crystal	symmetry	system	method	remark	result	observed
CHf5N5Nb	No. 156	titanium-for-hafnium substitution (site 4 of 5), 1 in 15	PBE	-	a 3.208 Å; unit-cell edge length c 15.68 Å; average distance from the dopant site to its 6 nearest neighbors 2.254 Å; lattice volume change on a per-atom basis -0.839 %	-
C54 Ge2Ti	No. 70	(001) slab, 4.4 Å film	PBE	-	N(E) within ~0.2 eV of E_F 0.620 states/eV per atom	-
HfTiSi4	F222	neutral O interstitial, 36-atom cell, from the pure elements	PBE	doubtful: it includes the strain energy of another functional's geometry	E_form -0.99 eV	-
wurtzite OZn	No. 186	(10-10) slab, 11.4 Å film	PBEsol	-	electron affinity (EA) 4.64 eV	electron affinity = 4.6 eV (single crystal, (10-10) face, sputtered and annealed, extrapolated to time zero after annealing, ARUPS)
L21 AlMn2V	-	(110) slab, 4.1 Å film	r2SCAN	doubtful	E_vac − E_F 4.53 eV	-
Mo2Te3S	Cm	sheet, 2 layers	GLLB-SC	-	theoretical direct band gap 1.019 eV	-
alpha-GaN	-	(10-10) slab, 8.3 Å film	HSE06@PBE	-	theoretical band gap 2.83 eV	bulk GaN (wurtzite, P63mc): band gap = 3.39 eV (298 K)
AlB2P3	No. 36	germanium-for-aluminum substitution, 1 in 12	PBE	-	ΔE_sub 1.59 eV	-
S5SeZn6	No. 156	boron-for-zinc substitution (site 2 of 6), 1 in 18	PBE	-	ΔE_sub 3.39 eV	-
Cd4HgTe6Zn	No. 6	-	PET-OMAD-S (machine-learned potential)	-	ΔE_f -0.33 eV per atom	-
AlN	Fm-3m	-	r2SCAN	-	volume per atom 8.2 Å³ per atom	AlN (P63mc): volume = 10.43 Å³/atom (diffraction)
BaAsBr	Cc	-	PBEsol	-	volume per atom 33.2 Å³ per atom	-
AlB2N3	No. 156	-	PBEsol	-	a 2.738 Å; unit-cell edge length c 13.63 Å	-
W4S7Se	P3m1	Bi substituting for S (site 7 of 7), 1 in 21	vdW-DF-cx	doubtful: it includes the strain energy of another functional's geometry	ΔE_sub 3.34 eV	-
PdPtSi2	No. 11	neutral palladium interstitial, under -3% of biaxial strain in the (010) plane (on the ordered crystal's own axes), 32-atom cell, from the pure elements	PBEsol	-	E_form 1.87 eV	-
AlGa3In2N6	No. 8	-	MACE-MPA-0+D3(BJ) (machine-learned potential)	-	ΔE_f -0.55 eV per atom	-
NbPdY	No. 107	-	PET-OMat-S (machine-learned potential)	-	wavenumber of the lowest-lying optical phonon at the Brillouin zone centre (negative if imaginary) 110.4 cm^-1	-
GeNi2Si	No. 26	(010) slab, 5.7 Å film	PBE	-	surface energy γ 1.90 J m-2	-
Ge3Si5	Cmm2	Ga substituting for Si (site 2 of 3), 10% Ga	WC	-	theoretical energy gap between occupied and unoccupied states 0.000 eV	-
SnSSe	Pmn21	-	HSE06	-	theoretical band gap 1.26 eV	SnSSe (alloy, P-3m1): band gap = 1.59 eV (nanostructure, diffuse reflectance)
trigonal Te	P3121	(0001) surface, 17.9 Å film	PBE	-	slab thickness d between the centres of the outermost atoms 15.20 Å	-
BaAg2SnS4	I222	(010) surface, 3.6 Å film	LDA	-	electron affinity (EA) 4.11 eV	-
VW3	Cmmm	(010) surface, 11.1 Å film	r2SCAN+SOC	-	N(E) within ~0.2 eV of E_F 0.699 states/eV per atom	-
Mg3SSe2	No. 36	-	r2SCAN	-	harmonic average of the effective mass of holes over crystal directions 0.685 m_e	-